[r2SCAN] Mn₂Rh₄AlSi (manganese rhodium aluminum silicide) [No. 123]: volume = 13 Å³ per atom
[r2SCAN+rVV10] Na₂TlVO₄ (sodium thallium vanadium oxide) [No. 121]: volume = 15 Å³ per atom
[r2SCAN] Ag6Al2Ge2O9 [P1]: net spin moment = 0.0 μ_B/atom
[r2SCAN] NaPt2Te [R-3m]: net spin moment = 0.0 μ_B/atom
[r2SCAN] CoPdO₄ (cobalt palladium oxide) [No. 43]: D_calc = 6.74 g/cm^3, energy relative to competing phases = 40 meV per atom, cohesive energy = 4.10 eV atom⁻¹, density of states at the Fermi level = 0.29 per eV per atom
[LDA] Na2Mn3Cl8 [R-3m], compare: mixture: band gap calculated within the local density approximation = 1.19 eV
[r2SCAN] KNi2Sn2 [I4/mmm]: D_calc = 5.71 g/cm^3, energy relative to competing phases = 201 meV per atom, cohesive energy = 3.39 eV atom⁻¹, density of states at the Fermi level = 0.71 per eV per atom
[r2SCAN] molybdenum dinitride (MoN₂) [No. 227]: calculated VBM–CBM gap = 0.4 eV
[HSE06] UZrN₂ (uranium zirconium nitride) [No. 166]: calculated VBM–CBM gap = 0.0 eV
[r2SCAN+rVV10] CuCrO(AsO4) [C2/c] (remark: the magnetic order is undecided): net spin moment = 0.2 μ_B/atom
[PBE] intermetallic BaU₂Au₆ [No. 191]: calculated VBM–CBM gap = 0.0 eV
[r2SCAN] CaNi₂C (calcium nickel carbide) [No. 181]: calculated VBM–CBM gap = 0.0 eV
[r2SCAN+rVV10] Cs₃LuO₃ (cesium lutetium oxide) [No. 12]: calculated VBM–CBM gap = 2.8 eV
[PBE] Zr₂PTe₂ [No. 166]: formation enthalpy = -1.1 eV atom⁻¹
[PBE] chromium diphosphide (CrP₂) [No. 36], no spin: formation enthalpy = -0.4 eV atom⁻¹
[PBE] UHTe [P4/nmm]: formation enthalpy = -0.6 eV atom⁻¹
[r2SCAN] Na₂SrCdSb₂ (sodium strontium cadmium antimonide) [No. 26]: formation enthalpy = -0.8 eV atom⁻¹
[r2SCAN+rVV10] AlO(OH) [R3m]: D_calc = 3.19 g/cm^3, energy relative to competing phases = 28 meV per atom, cohesive energy = 5.47 eV atom⁻¹ [experiment: AlO(OH) (phase not stated): density 3.01 g/cm³]
[r2SCAN] Cs₁₀Cu₉Br₆Cl₁₄ [No. 35]: formation enthalpy = -1.4 eV atom⁻¹
[PBE] Mn2VGa [Fm-3m]: net spin moment = 0.5 μ_B/atom [experiment: saturation moment per atom 0.45 μB (polycrystal, 5 K, SQUID VSM magnetisation)]
[r2SCAN+U] Sr₂MnTeO₆ [No. 12]: D_calc = 5.78 g/cm^3, energy relative to competing phases = -37 meV per atom
[r2SCAN+rVV10] NaOH·2H₂O [No. 2]: net spin moment = 0.0 μ_B/atom
[HSEsol] KNa₂Be₃Sb₃ (potassium sodium beryllium antimonide) [No. 156]: net spin moment = 0.0 μ_B/atom
[r2SCAN] NbAs [I41md]: volume = 18 Å³ per atom [experiment: volume 17.39 Å³/atom (diffraction)]
[r2SCAN+U] K₃NiO₂(O₂) [No. 2]: volume = 17 Å³ per atom
[r2SCAN0] HeCs2SiF6 [Fm-3m]: calculated lowest direct bandgap = 11.33 eV, D_calc = 3.90 g/cm^3, energy relative to competing phases = 1 meV per atom
[HSE06+D3] BiGaO3 [Cm]: calculated lowest direct bandgap = 4.07 eV, bandgap calculated with spin–orbit coupling (SOC) = 3.04 eV, D_calc = 8.62 g/cm^3, energy relative to competing phases = 21 meV per atom
[r2SCAN+rVV10] Li4TiS4 [I-42m]: volume = 20 Å³ per atom
[PBE] Cr2CoNiAs4 [Pmna]: D_calc = 7.21 g/cm^3, energy relative to competing phases = 64 meV per atom, cohesive energy = 3.92 eV atom⁻¹, density of states at the Fermi level = 0.70 per eV per atom
[GW (G₀W₀@r2SCAN)] Li₂ZnTiO₄ (lithium zinc titanium oxide) [No. 31], start: r²SCAN: calculated VBM–CBM gap = 6.8 eV
[PBE] Cs3TlSn4 [Ama2]: energy relative to competing phases = -14 meV per atom
[r2SCAN] Cs6PtI [Fm-3m]: D_calc = 2.47 g/cm^3, cohesive energy = 1.79 eV atom⁻¹, density of states at the Fermi level = 0.52 per eV per atom